{"compound": "monoclinic InGa2AlP4", "space_group": "Pm, monoclinic", "method": "GFN1-xTB (tight binding)", "volume [Å³/atom]": 22.9}
{"compound": "tetragonal SrZn2As2", "space_group": "P4/nmm, tetragonal", "method": "DFT (PBE)", "volume [Å³/atom]": 22.0}
{"compound": "rhombohedral TiPt", "space_group": "R-3m, rhombohedral", "method": "DFT (PBE)", "volume [Å³/atom]": 16.0, "experiment": "TiPt (Pm-3m): volume 16.26 Å³/atom (diffraction)"}
{"compound": "Nb2W2Mo", "space_group": "C2/m", "system": "-2% biaxial strain in the (001) plane", "method": "PET-OMAD-S (machine-learned potential)", "volume [Å³/atom]": 16.0}